r²SCAN run on Pb2ZnTe3 (space group R3m, rhombohedral) finished: density = 7.12 g/cm3, energy above the lowest-energy combination of other phases = 37 meV/atom, atomization energy per atom = 2.81 eV/atom
r²SCAN run on BiGa(PO4)2 (space group C2, monoclinic) finished: magnetization M = 0.0 Bohr magnetons per atom
GW (G0W0 from r2SCAN) run on NaSrTi2VSiO10 (space group C2, monoclinic) finished: computed bandgap = 4.9 eV
r2SCAN+rVV10 run on h-LiBH4 finished: mean atomic volume = 9 Å3/atom
r2SCAN+rVV10 run on hexagonal ScRuSi finished: density = 6.32 g/cm3, energy above the lowest-energy combination of other phases = -95 meV/atom, atomization energy per atom = 6.22 eV/atom, density of states at the Fermi level = 0.21 per eV per atom
DD-r2SCANH with spin-orbit coupling run on CsB3O5 (space group P212121) finished: offset of the lowest direct gap above the band gap computed with DD-r²SCANH = 0.05 eV
HSE run on Ca2(CN2)F2 (space group P-3m1) finished: magnetization M = 0.0 Bohr magnetons per atom
GGA-PBE run on LiZn6Al (space group Fm-3m, cubic) finished: mean atomic volume = 15 Å3/atom
r2SCAN+rVV10 run on BS4 (space group I41/amd, tetragonal) (remark: the magnetic order is undecided) finished: site magnetic moment (max.) = 0.09 μ_B, magnetisation μ0M = 0.08 T, magnitude of the spin polarization at the Fermi level = 11 %, energy gain of the FM state over the most stable alternative spin configuration = 0.0 meV per magnetic atom
r2SCAN+rVV10 run on Hg4As2BrCl (space group Pmma, orthorhombic) finished: computed bandgap = 0.7 eV
r²SCAN run on RhPS (space group Pmn21, orthorhombic) finished: density = 5.91 g/cm3, atomization energy per atom = 4.75 eV/atom; vs measured: RhPS (pyrite type): density = 6.14 g/cm³ (298 K, X-ray density)
r²SCAN run on Ga3BO6 (space group Cm, monoclinic) finished: enthalpy of formation = -2.2 eV/atom
r²SCAN run on RbEuS2 (space group R-3m, rhombohedral) finished: mean atomic volume = 29 Å3/atom; vs measured: volume = 28.12 Å³/atom (293 K, diffraction)
r²SCAN run on AgCuSb2S4 (space group Pmn21) finished: electronic part of the relative permittivity at the r²SCAN level = 11.10
GGA-PBE run on MnFeAl2 (space group Fm-3m, cubic) finished: computed bandgap = 0.0 eV
r2SCAN+rVV10 run on RbPb2SbTe (space group R3m, rhombohedral) finished: density = 6.66 g/cm3, energy above the lowest-energy combination of other phases = 17 meV/atom, atomization energy per atom = 2.93 eV/atom